{"formula": "wurtzite InN", "sg": "P63mc", "experiment": "Vickers hardness 11.2 GPa, Debye temperature 660 K (calorimetric, fit over narrow temperature range, heat capacity Debye fit); InN (P63mc): C44 55 GPa (film, grazing-incidence inelastic x-ray scattering)", "xc": "GFN1-xTB (tight binding)", "C44 [GPa]": 22.84, "Poisson's ratio (Voigt–Reuss–Hill average)": 0.335, "Vickers hardness predicted by an empirical model [GPa]": 4.313, "longitudinal sound velocity v_l (polycrystalline) [km s⁻¹]": 4.326, "polycrystalline transverse sound velocity [km s⁻¹]": 2.156, "elastic-constant Debye temperature T_D [K]": 277.9}